Calculated properties

Compound & Symmetry & Case & Functional & Remark & Calculated smallest valence-to-conduction band separation at the same k-point [eV] & experiment \\
\hline
NaSb & #14 & using the r2SCAN-rVV10 relaxed structure & QSGW & - & 1.49 & band gap = 0.82 eV \\
Rb2CO3 & P21/c & - & HSE06 & - & 4.96 & - \\
In2BaO4 & #14 & at the r²SCAN equilibrium geometry & LC-ωPBE & - & 7.94 & band gap = 2.8 eV (monoclinic, powder, diffuse reflectance) \\
calcium diiodide & #164 & using the r2SCAN-rVV10 relaxed structure & LAK & - & 4.78 & - \\
α-aluminum(III) oxide & - & at the r²SCAN equilibrium geometry & HSE06 with spin-orbit coupling & - & 8.10 & band gap = 8.7 eV (α, single crystal) \\
rhombohedral potassium iodate & #160 & - & r2SCANh & - & 3.73 & KIO3 (P1): optical gap = 4.02 eV (single crystal, 298 K, optical absorption edge) \\
matlockite-type SrClF & P4/nmm & - & RPBE & - & 5.92 & - \\
yttrium aluminum garnet (Y3Al5O12) & - & - & r2SCAN & - & 5.10 & band gap = 6.5 eV (garnet, 298 K) \\
V4Ag11KO16 & #61 & - & HSE06+D3 & - & 2.17 & - \\
Ga3SmK3B12S12I & #182 & at the r²SCAN equilibrium geometry & LC-ωPBE & 4f levels left out & 8.53 & optical gap = 2.35 eV (diffuse reflectance) \\
mixed-valence perovskite AuCsBr3 & - & using the r2SCAN-rVV10 relaxed structure & r2SCAN0 & - & 1.37 & band gap = 1.6 eV \\
monoclinic digallium trisulfide & - & - & HSE06 & - & 2.93 & band gap = 3.2 eV \\